Computed values

r2SCAN predicts that Ca2Pd2In [C2/c, no. 15] has a density of states within about 0.4 eV of the Fermi energy of 0.402 states/eV per atom.

LDA gives BN [Fmm2, no. 42] a volume per atom of 8.8 Å3/atom. Experiment gives BN (F-43m) a volume of 5.91 Å³/atom (diffraction).

optB88-vdW predicts that the ordered In0.5Ga0.5P0.5Sb0.5(11-20) surface [R3m, no. 160] (4.2 Å film) (remark: doubtful: it includes the strain energy of another functional's geometry) has a surface energy per unit area of 0.38 J/m².

r2SCAN gives Pt3Hg [Pm-3m, no. 221] a volume per atom of 16.5 Å3/atom.

LDA gives a neutral missing Ti atom in Hf3Ti2Ga3 [P63/mcm, no. 193] (32-atom cell) an average outward displacement of the defect's nearest neighbors of -0.034 angstrom and a greatest distance moved by any host atom of 0.128 angstrom.

PBE+D3(BJ) predicts that a freestanding sheet of Nb2SeS3Br4 [Cm, no. 8] (2 layers) has a conduction-band effective mass of 1.05 m0.

CHGNet 0.3.0 (machine-learned potential) predicts that the Mn3Sn(0001) surface [P63/mmc, no. 194] (4.3 Å film) has a surface energy per unit area of 1.20 J/m².

r2SCAN predicts that the α-Ti2O3(0001) surface (9.3 Å film) has a surface energy per unit area of 1.84 J/m².

PET-OMAD-S (machine-learned potential) gives ordered Cd0.5Hg0.5ZnPBr0.25Cl0.75 [Fmm2, no. 42] a volume per atom of 24.7 Å3/atom.

LDA gives Ta substituting for Nb in TiNbCuAl5 [P4/mmm] (1 in 4) (remark: doubtful: it includes the strain energy of another functional's geometry) an energy of substitution of 0.31 eV.

PBE gives the (100) surface of Au5Ag [C2/m] (7.2 Å film) an average nearest-neighbor distance ⟨d_NN⟩ of 2.915 angstrom, a z_max − z_min of the slab's atomic positions of 4.793 angstrom and a smallest interatomic separation of 2.913 angstrom.

HSEsol predicts that a freestanding sheet of SnHgS2 [R3m, no. 160] (1 layer) has a computed direct band gap of 0.202 eV.

LDA gives the ordered YSc0.5Al0.5N2(11-20) surface [R3m, no. 160] (6.5 Å film) an EA of 2.04 eV.

PBEsol gives Pd5PtGe3 [Amm2] (remark: doubtful: it includes the strain energy of another functional's geometry) a heat of formation of -0.55 eV atom⁻¹.

PBEsol gives the fcc Au(111) surface (7.1 Å film) an average nearest-neighbor distance ⟨d_NN⟩ of 2.883 angstrom, a z_max − z_min of the slab's atomic positions of 4.705 angstrom and a smallest interatomic separation of 2.883 angstrom.

r2SCAN predicts that a neutral missing Se atom (site 2 of 3) in a sheet of ordered GeS0.25Se0.75 (32-atom cell) (remark: doubtful: the k-points may have missed a band edge, or a crossing of bands) has a valence band maximum below the vacuum level of 4.56 eV.